3R-TaS2 in R3m, -0.5% uniaxial strain along [1-100] by rev-vdW-DF2 → cell volume per atom 19.2 Å³/atom [experimental value: unstrained TaS2 (Fmm2): volume = 35.06 Å³/atom (diffraction)]
CFN in I4mm by HSE06+D3(BJ) (remark: doubtful) → directionally averaged hole effective mass (harmonic mean) 3.935 mₑ
HfTiS2Se2 in Cm by r2SCAN+rVV10 → lowest optical-branch frequency at the BZ center (negative for an imaginary mode) 16.19 cm-1
C7H3F2N in P21/m by HSE06+D3(BJ) → computed minimum direct band gap 4.588 eV